First-principles data

Calculations on HfSn3O8 [Cmmm, orthorhombic] (external pressure of 3 GPa) with r²SCAN yield a m_e* of 0.24 m_0.
Calculations on an atomically thin sheet of yttrium iodide (lattice fixed to that of SbI3) with LDA yield a m_e* of 0.71 m_0.
With GGA-PBE, we obtain for a sheet of MgCaCl4 (remark: without LO-TO splitting) a highest phonon wavenumber at q = 0 (without LO–TO splitting) of 331 1/cm.
With GFN1-xTB (tight binding), we obtain for Ge7SiC8 [P3m1] (+0.8% biaxial strain in the (0001) plane) an electronic DOS in a window of about ±0.4 eV centered on the Fermi energy of 0.207 states/eV per atom, a strain energy of 1.329 meV/atom and an average in-plane normal stress (+ tensile, − compressive) of 2.008 GPa.
Calculations on Ba2TiSiO6 [Fm-3m, cubic] with r2SCAN+D3(BJ) (remark: doubtful) yield a m_e* of 1.33 m_0.
Calculations on LiAgTa2O6 [R3, rhombohedral] with GGA-PBE yield an E_form of -2.41 eV per atom.
Calculations on tetragonal strontium titanate [I4/mcm, tetragonal] with LDA yield a volume per atom of 11.5 Å3/atom. As measured, it has a volume of 11.84 Å³/atom (diffraction).
Calculations on 4H-SnS2 [P63mc] with PBE+D3(BJ) yield a C33 of 30.75 GPa and a C44 of 11.42 GPa.
With optB88-vdW, we obtain for Co2Cu3 [R-3m, rhombohedral] a magnetic moment per atom of 0.61 μ_B/atom.
With r²SCAN, we obtain for In2AuSb3 [P-3m1, trigonal] an electronic DOS in a window of about ±0.2 eV centered on the Fermi energy of 0.520 states/eV per atom.
With GGA-PBEsol, we obtain for MgHgO2 [P3m1, trigonal] a G_VRH of 16.38 GPa, an aggregate Young's modulus Y (VRH) of 46.59 GPa, a C11 of 117.1 GPa, a C12 of 75.85 GPa, a C13 of 84.02 GPa and a C33 of 214.4 GPa.
Calculations on AgZn3 [P-6m2] (+3.6% biaxial strain in the (0001) plane, other dimensions held) with optB88-vdW yield an average in-plane normal stress (+ tensile, − compressive) of 4.397 GPa.